[HSE] ordered Ba0.25Sr0.75O2 (space group Fmmm), -3% uniaxial strain along [001]: volume = 16 Å³/atom
[PET-OMat-S (machine-learned potential)] Fe5Si (space group P-3m1): lowest optical phonon at the zone centre (negative if imaginary) = 190.5 cm⁻¹
[GGA-PBEsol] Fe2BaN4O14 (space group C2/c): energy of formation = -0.7 eV/atom
[BEEF-vdW] WV3Si2C6 (space group P3m1): energy of formation = 0.1 eV/atom
[r²SCAN] Nb3B4 (space group Immm), +2.4% uniaxial strain along [100]: volume = 11 Å³/atom; vs observed: unstrained Nb3B4 (Immm): volume = 10.97 Å³/atom (diffraction)
[PET-OMat-S (machine-learned potential)] Cu2Pt3Ir2 (space group R3m): bulk modulus = 228 GPa
[r2SCAN+D3(BJ)] ordered Hf0.8Zr0.2S2 (space group C2/m), +4.5% shear strain between [010] and [001]: mean distance to the nearest neighbour = 2.521 Å, shortest distance from Zr to its first shell of neighbours = 2.537 Å, longest distance from Zr to its first shell of neighbours = 2.577 Å
[rev-vdW-DF2] ZnSnO2 (space group P4mm): volume = 17 Å³/atom
[GGA-PBEsol] pre-perovskite lead(II) titanate (space group I4/m), at 15 GPa: hole mass (harmonic mean over directions) = 0.858 m_e
[GGA-PBEsol] Fe2YbO4 (space group C2/m) (remark: 4f moments left out): largest spin moment on one atom = 3.513 μB
[r²SCAN] TlMgO6Br (space group P312): volume = 12 Å³/atom
[GGA-PBEsol] Gd2Co2B3C (space group P1): net moment = 1.7 μB/atom
[r²SCAN] zinc antimonate (ZnSb2O6) (space group C2/m), at 15 GPa: calculated smallest direct gap = 1.918 eV; vs observed: ZnSb2O6 (tri-rutile, P42/mnm) at ambient pressure: band gap = 3.38 eV (single crystal, optical absorption)
[LDA (VWN)] NbRuCo4 (space group F-43m): density of states within about 0.2 eV of the Fermi level = 1.601 states/eV per atom, spin polarisation near the Fermi level = -33.42 %, largest spin moment on one atom = 1.155 μB
[HSE] WRu4 (space group I4/m): energy of formation = 0.1 eV/atom
[PBEsol+DMFT] InMnNb6 (space group Pm-3): largest lasting moment of a d shell in the paramagnet = 0.792 μB, largest instantaneous moment of a d shell = 2.394 μB, mass enhancement of the quasiparticles = 1.281
[GLLB-SC] MgCl2, sheet, +0.5% biaxial strain in its plane: hole mass (harmonic mean over directions) = 1.147 m_e
[r²SCAN] Zn6Sn (space group R-3m), on the lattice of Ag6Sn: mean distance to the nearest neighbour = 2.653 Å, mean distance from the Zn site to its 14 nearest neighbours = 3.062 Å
[r2SCAN+rVV10] Sn3MgO4 (space group P4mm): mean electron mass = 0.44 m_e
[GGA-PBEsol] Hf2LiCl6 (space group P-31m), at 1.5 GPa: density of states within about 0.2 eV of the Fermi level = 0.741 states/eV per atom
[vdW-DF3-opt1] C24H12B2N4S4 (space group P-1), at 2 GPa: volume = 10 Å³/atom; vs observed: C24H12B2N4S4 (P-1) at ambient pressure: volume = 12.53 Å³/atom (173 K, diffraction)
[r²SCAN] ordered MgS0.125Se0.875 (space group P3m1): volume = 26 Å³/atom
[rMS-RPBEl] C14 Cr2Ti: volume = 13 Å³/atom; vs observed: volume = 14.05 Å³/atom (diffraction)
[MACE-MPA-0 (machine-learned potential)] Ni7Mn3 (space group C2/m) (remark: not the ground state; without LO-TO splitting): top optical phonon = 249 cm-1
[r²SCAN] PdNiHf8 (space group P4/mmm), -1% uniaxial strain along [110]: volume = 20 Å³/atom
[PBEsol+DMFT] MoFe2Ni5 (space group I4/mmm): largest lasting moment of a d shell in the paramagnet = 1.730 μB, largest instantaneous moment of a d shell = 2.292 μB
[PBEsol+D3] AgI4 (space group C2/m) (remark: doubtful: the average over energy may be far from the value at the Fermi level itself, and can even change the other way): density of states within about 0.2 eV of the Fermi level = 0.586 states/eV per atom
[r²SCAN] InNiZrLi (space group P4/nmm): density of states within about 0.2 eV of the Fermi level = 0.427 states/eV per atom
[GGA-PBEsol] SnCdZn2O4 (space group Imm2): energy of formation = -1.1 eV/atom
[GGA-PBEsol] SnGaPt2Ca (space group P4/nmm): volume = 20 Å³/atom
[r²SCAN] RhHf3 (space group Pm-3n): volume = 19 Å³/atom
[DFT-LDA] SnNbTiHf (space group P4mm): density of states within about 0.2 eV of the Fermi level = 0.695 states/eV per atom, mean Fermi velocity = 3.758 10⁵ m/s